[PET-MAD-S 1.6 (machine-learned potential)] SbGa₅As₆ (P31m, No. 157): Hill-averaged shear modulus G_H = 13.31 GPa, polycrystalline Young's modulus (Hill) = 36.91 GPa, elastic stiffness coefficient c11 = 70.93 GPa, elastic stiffness coefficient c12 = 49.68 GPa, elastic stiffness coefficient c13 = 44.72 GPa, elastic stiffness coefficient c33 = 69.96 GPa
[LAK] cubic perovskite calcium tin oxide: Hill-averaged shear modulus G_H = 92.84 GPa, polycrystalline Young's modulus (Hill) = 235.6 GPa, elastic stiffness coefficient c11 = 322.1 GPa, elastic stiffness coefficient c12 = 93.65 GPa, elastic stiffness coefficient c44 = 80.81 GPa; vs experiment: CaSnO3 (Pnma): shear modulus = 89.3 GPa (powder, ultrasonic interferometry)
[SevenNet-0 (machine-learned potential)] Zn2HfPbO6 (R3): Hill-averaged shear modulus G_H = 52.65 GPa, polycrystalline Young's modulus (Hill) = 140.4 GPa, elastic stiffness coefficient c11 = 234.3 GPa, elastic stiffness coefficient c12 = 119.7 GPa, elastic stiffness coefficient c13 = 94.68 GPa, elastic stiffness coefficient c33 = 192.5 GPa
[SevenNet-0 (machine-learned potential)] Na6O2BrI (P4/mmm): Hill-averaged shear modulus G_H = 22.17 GPa, polycrystalline Young's modulus (Hill) = 55.14 GPa, elastic stiffness coefficient c11 = 67.20 GPa, elastic stiffness coefficient c12 = 20.63 GPa, elastic stiffness coefficient c13 = 20.19 GPa, elastic stiffness coefficient c33 = 65.84 GPa
[r2SCAN meta-GGA] cinnabar mercuric telluride: Hill-averaged shear modulus G_H = 9.71 GPa, polycrystalline Young's modulus (Hill) = 23.41 GPa, elastic stiffness coefficient c11 = 24.40 GPa, elastic stiffness coefficient c12 = 2.77 GPa, elastic stiffness coefficient c13 = 8.58 GPa, elastic stiffness coefficient c33 = 35.03 GPa; vs experiment: HgTe (F-43m): shear modulus = 14.7 GPa, Young's modulus = 39.4 GPa (290 K, Hill average from single-crystal stiffnesses)
[vdW-DF-cx] Li2PbSn (P4/mmm): Hill-averaged shear modulus G_H = 14.49 GPa, polycrystalline Young's modulus (Hill) = 38.09 GPa, elastic stiffness coefficient c11 = 57.04 GPa, elastic stiffness coefficient c12 = 17.72 GPa, elastic stiffness coefficient c13 = 27.77 GPa, elastic stiffness coefficient c33 = 47.97 GPa
[PET-OMat-S (machine-learned potential)] TaAlCSi (R3m, No. 160): Hill-averaged shear modulus G_H = 82.97 GPa, polycrystalline Young's modulus (Hill) = 212.3 GPa, elastic stiffness coefficient c11 = 282.9 GPa, elastic stiffness coefficient c12 = 110.3 GPa, elastic stiffness coefficient c13 = 92.20 GPa, elastic stiffness coefficient c33 = 289.5 GPa
[r2SCAN meta-GGA] InAs (indium(III) arsenide): Hill-averaged shear modulus G_H = 28.79 GPa, polycrystalline Young's modulus (Hill) = 74.01 GPa, E − E_WZ = -8.37 meV per atom; vs experiment: shear modulus = 28 GPa, Young's modulus = 74 GPa
[DFT (PBE)] α-quartz germanium oxide (P3₁21, No. 152): Hill-averaged shear modulus G_H = 25.83 GPa, polycrystalline Young's modulus (Hill) = 63.14 GPa, elastic stiffness coefficient c11 = 58.97 GPa, elastic stiffness coefficient c12 = 20.60 GPa, elastic stiffness coefficient c13 = 23.93 GPa; vs experiment: C11 = 68.1 GPa (single crystal, Brillouin scattering), C12 = 25.1 GPa (single crystal, Brillouin scattering), C13 = 32 GPa (single crystal, Brillouin scattering); GeO2 (amorphous, glass): Young's modulus = 43.3 GPa; GeO2 (amorphous, vitreous): shear modulus = 18.9 GPa (77 K)
[PET-OMat-S (machine-learned potential)] PbV2SnO6 (Fm-3m): Hill-averaged shear modulus G_H = 51.65 GPa, polycrystalline Young's modulus (Hill) = 140.3 GPa, elastic stiffness coefficient c11 = 200.8 GPa, elastic stiffness coefficient c12 = 147.0 GPa, elastic stiffness coefficient c44 = 79.83 GPa, ν_VRH = 0.358
[GFN1-xTB (tight binding)] zincblende SiGe: Hill-averaged shear modulus G_H = 39.20 GPa, polycrystalline Young's modulus (Hill) = 100.4 GPa, structural energy difference relative to the P3m1 form = 0.81 meV per atom
[SevenNet-0 (machine-learned potential)] ZrWN (P3m1, No. 156): Hill-averaged shear modulus G_H = 68.21 GPa, polycrystalline Young's modulus (Hill) = 184.1 GPa, elastic stiffness coefficient c11 = 298.1 GPa, elastic stiffness coefficient c12 = 146.8 GPa, elastic stiffness coefficient c13 = 157.2 GPa, elastic stiffness coefficient c33 = 314.0 GPa
[PET-MAD-S 1.6+D3(BJ) (machine-learned potential)] wurtzite gallium antimonide (P6₃mc, No. 186): Hill-averaged shear modulus G_H = 31.44 GPa, polycrystalline Young's modulus (Hill) = 78.44 GPa, elastic stiffness coefficient c11 = 97.40 GPa, elastic stiffness coefficient c12 = 35.09 GPa, elastic stiffness coefficient c13 = 21.31 GPa, elastic stiffness coefficient c33 = 115.9 GPa; vs experiment: GaSb (zincblende, F-43m): shear modulus = 35.4 GPa (isotropic polycrystal average), Young's modulus = 88 GPa (isotropic polycrystal average)
[MACE-MPA-0 (machine-learned potential)] Mn₅HgTe₆ (P3m1, No. 156): Hill-averaged shear modulus G_H = 12.33 GPa, polycrystalline Young's modulus (Hill) = 33.55 GPa, elastic stiffness coefficient c11 = 56.05 GPa, elastic stiffness coefficient c12 = 32.71 GPa, elastic stiffness coefficient c13 = 29.23 GPa, elastic stiffness coefficient c33 = 66.14 GPa
[PET-OMAD-S (machine-learned potential)] ZnHgAsBr (R3m, No. 160): Hill-averaged shear modulus G_H = 13.14 GPa, polycrystalline Young's modulus (Hill) = 35.48 GPa, elastic stiffness coefficient c11 = 66.94 GPa, elastic stiffness coefficient c12 = 35.86 GPa, elastic stiffness coefficient c13 = 20.22 GPa, elastic stiffness coefficient c33 = 69.60 GPa
[PET-OMat-S (machine-learned potential)] Sn₅Ge₇ (P3, No. 143): Hill-averaged shear modulus G_H = 29.28 GPa, polycrystalline Young's modulus (Hill) = 72.78 GPa, elastic stiffness coefficient c11 = 86.80 GPa, elastic stiffness coefficient c12 = 30.65 GPa, elastic stiffness coefficient c13 = 21.24 GPa, elastic stiffness coefficient c33 = 104.7 GPa